Calculated properties

Within PBEsol+SOC, Mn3Sn (space group Fm-3m) (remark: not the ground state) is found to have a density of states within about 0.2 eV of the Fermi level of 1.363 states/eV per atom, a largest spin moment on one atom of 3.144 μB and a largest orbital moment on one atom, in size of 0.016 μB. Measurements on Mn3Sn (P63/mmc) find an ordered moment of 2.54 μB (single crystal, for Mn, single-crystal neutron diffraction at 300 K).
Within r2SCAN, V2Nb2CN (space group P3m1) is found to have a density of states within about 0.2 eV of the Fermi level of 0.465 states/eV per atom.
HfNb2Sn (space group P21/m) was studied in TM, where its density of states within about 0.2 eV of the Fermi level equals 0.879 states/eV per atom.
Within HSE06, La2InO2 (space group I4/mmm) (under biaxial strain of -0.8% in the (001) plane) is found to have a density of states within about 0.2 eV of the Fermi level of 0.498 states/eV per atom, an energy relative to the unstrained cell of 1.014 meV/atom and a mean in-plane stress, positive in tension of -0.932 GPa.
Ta3Zn (space group Pm-3n) was studied in LDA (VWN) (remark: doubtful), where its density of states within about 0.2 eV of the Fermi level equals 1.291 states/eV per atom.
Within HSE06, Sr2Pd3CuBi4 (space group P-4m2) (uniaxial strain ε = -2.4% along [100]) is found to have a density of states within about 0.2 eV of the Fermi level of 0.393 states/eV per atom and a uniaxial stress, positive in tension of -0.814 GPa.
Within PBEsol, Ir8Ni (space group I4/mmm) (uniaxial [100] strain of +1.5%, laterally clamped) is found to have a density of states within about 0.2 eV of the Fermi level of 1.089 states/eV per atom, an energy relative to the unstrained cell of 6.136 meV/atom and a uniaxial stress, positive in tension of 9.160 GPa.
Within r2SCAN+SOC, Sc3Zn4Si2 (space group P-62m) is found to have a density of states within about 0.2 eV of the Fermi level of 0.343 states/eV per atom.